DFT results

## Sc6RuSe2 (space group P-62m)
LDA (VWN) results
calculated band-gap energy: 0.00 eV

## PtMo₂C (space group P-3m1, No. 164)
PET-OMAD-S (machine-learned potential) results
remark: without LO-TO splitting
highest-frequency Γ mode without LO–TO splitting: 700 cm⁻¹

## BaAg2GeSSe3 (space group P1), neutral Se vacancy (site 1 of 3), 32-atom cell, from the pure elements
MACE-MPA-0+D3(BJ) (machine-learned potential) results
defect formation energy: 1.74 eV

## Hf5N4 (space group I4/m)
HSEsol results
DOS within ~0.2 eV of EF: 0.362 states/eV per atom

## ZnTiO₃ (zinc metatitanate) (space group P-1, No. 2), (1 0 0) surface, 9.9 Å thick layer
TM results
ionization potential (IP): 6.42 eV

## SrWO₄ (strontium tungsten oxide) (space group P2/c, No. 13), (0 1 0) surface, 17.3 Å thick layer
PET-OMat-S (machine-learned potential) results
surface energy: 0.61 J m⁻²

## InRh₂Ta₂ (space group I4/mmm, No. 139), (1 0 1) surface, 9.3 Å thick layer
HSE06 results
calculated band-gap energy: 0.00 eV

## SnHf₃O₈ (space group P2, No. 3)
HSE06 results
formation energy from the elements: -3.22 eV per atom

## ScFeIrRh (space group F-43m)
BEEF-vdW results
remark: doubtful: it includes the strain energy of another functional's geometry
formation energy from the elements: -0.48 eV per atom

## Al₂GaAs₃ (space group Pm, No. 6), neutral Al_As defect (site 6 of 6), calculated in a cell of 24 atoms
LAK results
remark: doubtful
total spin moment per cell: 0.126 Bohr magnetons
highest spin moment of any atom: 0.012 Bohr magnetons

## AlGa₅Co₆ (space group Cmmm, No. 65), neutral V_Co defect (next to 1 Al and 7 Ga), 36-atom cell, chemical potentials of the pure elements
PET-OMat-S (machine-learned potential) results
defect formation energy: 0.51 eV

## K₃B₆O₁₀Cl (KBOC) (space group R3m, No. 160)
r²SCAN results
a-axis lattice constant: 10.07 angstrom
lattice constant c: 8.868 angstrom
expt.: a = 10.075, c = 8.864 Å (296 K, diffraction)